Simulation summary

fluorite-type CuAl2, Ge replacing Al, x_Ge = 6.25% by r²SCAN -> length of lattice vector a 5.729 angstrom, average bond length at the dopant site (4 nearest neighbors) 2.475 angstrom, volume change per atom -0.202 %
scotlandite (lead sulfite) by GGA-PBEsol -> length of lattice vector a 4.474 angstrom, b 5.319 angstrom, cell parameter along the c axis 6.316 angstrom, crystallographic density D_x 6.600 g/cm³, avg. NN distance r_NN 1.748 angstrom, β (conventional cell) 105.9 ° [observed: a = 4.542, b = 5.333, c = 6.413 Å (single crystal, X-ray diffraction, on the paper's own axes), density = 6.44 g/cm³ (scotlandite, monoclinic, calculated from X-ray cell)]